orthorhombic CeTe<sub>3</sub> [Cmcm, no. 63]; rev-vdW-DF2; unit-cell edge length a: 4.404 Å; unit-cell parameter b: 25.477 Å; unit-cell edge length c: 4.410 Å [expt.: b = 26.02 Å (single crystal, X-ray diffraction, on the paper's own axes)]
orthorhombic Sb<sub>2</sub>Se<sub>3</sub>; RPBE (remark: it relaxed far from the starting structure; the highest of several in any direction); ω<sub>LO</sub>(q → 0): 229 cm-1
orthorhombic KNb<sub>3</sub>O<sub>8</sub> [Cmcm, no. 63]; HSE06 (remark: the highest polar mode's); TO phonon frequency at Γ: 1022 cm-1
orthorhombic Dy<sub>2</sub>S<sub>3</sub> [Pnma, no. 62]; B3LYP; unit-cell edge length a: 7.561 Å; unit-cell parameter b: 3.902 Å; unit-cell edge length c: 15.247 Å [expt.: a = 7.284, b = 3.881, c = 15.143 Å (diffraction, on the paper's own axes)]
orthorhombic InVO<sub>4</sub>; LDA; elastic tensor component C<sub>33</sub>: 154 GPa; elastic tensor component C<sub>44</sub>: 46.8 GPa; elastic tensor component C<sub>66</sub>: 34.7 GPa
LaPdBi [F-43m]; SCAN; atomic volume: 27 Å^3/atom
Lu2O3 [Ia-3]; BLYP; shear modulus (isotropic average): 69.2 GPa; Young's modulus of a randomly oriented polycrystal: 178 GPa; isotropic Poisson's ratio: 0.290; elastic tensor component C<sub>11</sub>: 222 GPa; elastic tensor component C<sub>12</sub>: 102 GPa; elastic tensor component C<sub>13</sub>: 102 GPa [expt.: shear modulus = 69.31 GPa (Mn2O3 type, polycrystal, 293 K, 96% dense, resonance), Young's modulus = 180 GPa (cubic), Poisson's ratio = 0.287 (293 K)]
tephroite (Mn<sub>2</sub>SiO<sub>4</sub>); rVV10 (remark: in its own antiferromagnetic order); net magnetic moment μ: 0.0 μ_B/atom
columbite NiNb<sub>2</sub>O<sub>6</sub>; r2SCAN; theoretical E<sub>gap</sub>: 2.4 eV [expt.: band gap = 2.2 eV (columbite-type orthorhombic)]
orthorhombic MgNb<sub>2</sub>O<sub>6</sub> [Pbcn, no. 60]; r2SCAN0; theoretical direct band gap: 6.41 eV [expt.: optical gap = 4.2 eV (single crystal, 15 K, optical absorption edge)]
cubic Ta [Im-3m, no. 229]; PBEsol; elastic tensor component C<sub>33</sub>: 286 GPa; elastic tensor component C<sub>44</sub>: 77.1 GPa; elastic tensor component C<sub>66</sub>: 77.1 GPa [expt.: C44 = 82.49 GPa (bcc, single crystal, 300 K, adiabatic)]
LaNiO2 [P4/mmm]; r2SCAN; energy required to separate the solid into free neutral atoms: 6.01 eV atom⁻¹
kagome Fe<sub>3</sub>Sn<sub>2</sub>; BLYP; longitudinal wave velocity v<sub>l</sub>: 4.25 km/s; speed of sound (shear): 2.35 km/s; Debye temperature θ<sub>D</sub>: 301 K
lawsonite (CaAl<sub>2</sub>Si<sub>2</sub>O<sub>7</sub>(OH)<sub>2</sub>·H<sub>2</sub>O) [Cmcm, no. 63]; r2SCAN+D3; atomic volume: 9 Å^3/atom [expt.: volume = 8.88 Å³/atom (295 K, diffraction)]
spinel CdCr<sub>2</sub>Se<sub>4</sub> [Fd-3m, no. 227]; LDA; theoretical E<sub>gap</sub>: 0.0 eV [expt.: optical gap = 1.32 eV (spinel, 298 K, optical absorption edge)]
thiospinel FeCr<sub>2</sub>S<sub>4</sub>; optB88-vdW; longitudinal wave velocity v<sub>l</sub>: 5.93 km/s; speed of sound (shear): 3.19 km/s; Debye temperature θ<sub>D</sub>: 410 K [expt.: Debye temperature = 250 K (cubic spinel, Moessbauer Debye temperature, Moessbauer spectroscopy)]